Crystal & Space group & lab value & Theory & Result \\
\hline
PtVO4 & I41md & - & PBE+U & magnetic moment per atom 0.0 μB/atom \\
MoEuO$_4$Br & C2/m & - & the free ion's multiplets & effective magnetic moment of the free f ion at 300 K 3.1 μ_B \\
Sn$_3$GdN$_5$ & Cmcm & - & PBE & density ρ 8.16 g cm⁻³; formation energy ΔE$_{cp}$ relative to the most competing phases 264 meV per atom; E$_{coh}$ per atom 4.48 eV/atom \\
NbTe$_2$ & R$\bar{3}$m & - & r2SCAN+rVV10 & maximum local magnetic moment 0.21 μ_B; magnetization 0.01 T; magnitude of the spin polarisation P at the Fermi energy 1 %; energy of the lowest non-ferromagnetic order relative to the ferromagnetic state 1 meV per magnetic atom \\
BeCaSi & P6$_3$/mmc & - & PBE & formation energy -0.3 eV/atom \\
MnO$_3$H$_2$ & P1 & - & r2SCAN+rVV10 & maximum local magnetic moment 2.37 μ_B; magnetization 0.00 T; energy of the lowest non-ferromagnetic order relative to the ferromagnetic state -20 meV per magnetic atom \\
K2NiF4-type Rb2MgF4 & I4/mmm & - & PBE & V/N 17 A^3/atom \\
kappa-Al$_2$O$_3$ & - & - & r2SCAN & magnetic moment per atom 0.0 μB/atom \\
hcp Mg & - & - & r2SCAN & formation energy 0.0 eV/atom \\
hexagonal SnPt & - & formation enthalpy = -117 kJ/mol (give or take 0.022, at 298 K, by direct calorimetry) & r2SCAN & formation energy -0.6 eV/atom \\
FeMnLiO$_4$ & Imma & - & r2SCAN+rVV10 & density ρ 4.55 g cm⁻³; formation energy ΔE$_{cp}$ relative to the most competing phases 46 meV per atom; E$_{coh}$ per atom 5.07 eV/atom \\
CuKS & Pnma & - & PBEsol & density ρ 2.60 g cm⁻³ \\
SnAg$_2$SrSe$_4$ & I222 & - & HSEsol & formation energy -0.8 eV/atom \\
CsK4Cl5 & I4/mmm & - & r2SCAN+rVV10 & magnetic moment per atom 0.0 μB/atom \\
LuCl$_3$ & P$\bar{3}$1m & - & r2SCAN & theoretical electronic band gap 5.6 eV \\
NaBO$_2$ & I$\bar{4}$2d & NaBO2 (R-3c): formation enthalpy = -977 kJ/mol, or -2.531 eV/atom (298 K) & r2SCAN & formation energy -2.4 eV/atom \\